Crystal & Space group & Theory & Result & lab value \\
\hline
CoRh & P-6m2 & DFT (r2SCAN) & μ_0M_s 1.27 T; spin polarization P at the Fermi energy -50 % & - \\
Ni$_{8}$Rh & #139 & DFT (r2SCAN) & μ_0M_s 0.85 T; spin polarization P at the Fermi energy -72 % & - \\
Y2CuB2 (yttrium copper boride) & Cmmm & DFT (r2SCAN) & μ_0M_s 0.074 T; spin polarization P at the Fermi energy 9 % & - \\
Fe$_{5}$SiB$_{2}$ & #140 & DFT (r2SCAN) & μ_0M_s 1.66 T; spin polarization P at the Fermi energy -38 % & net moment 1.13 μB/atom (at 5 K, from the magnetisation in 5 T, on a polycrystal) \\
FeCo$_{3}$Ir$_{4}$ & #139 & DFT (r2SCAN) & μ_0M_s 0.001 T; spin polarization P at the Fermi energy 1 % & - \\
RbTl$_{2}$U$_{3}$Se$_{8}$ & #8 & r²SCAN+rVV10 & μ_0M_s 0.12 T; spin polarization P at the Fermi energy 100 % & - \\
thiospinel Ni$_{2}$CoS$_{4}$ & #227 & DFT (r2SCAN) & μ_0M_s 0.080 T; spin polarization P at the Fermi energy -52 % & - \\
CuTi$_{3}$V$_{2}$(PO$_{4}$)$_{6}$ & #1 & r²SCAN+U & μ_0M_s 0.13 T & - \\
TlZnF$_{6}$ & #148 & DFT (r2SCAN) & μ_0M_s 0.11 T; spin polarization P at the Fermi energy -100 % & - \\
FeCo$_{3}$ & #129 & DFT (r2SCAN) & μ_0M_s 2.22 T; spin polarization P at the Fermi energy -63 % & - \\
Ca$_{2}$Ni$_{3}$Rh & #166 & DFT (r2SCAN) & μ_0M_s 0.046 T; spin polarization P at the Fermi energy -21 % & - \\
NiRu$_{2}$Ir$_{2}$ & #15 & DFT (r2SCAN) & μ_0M_s 0.14 T; spin polarization P at the Fermi energy -2 % & - \\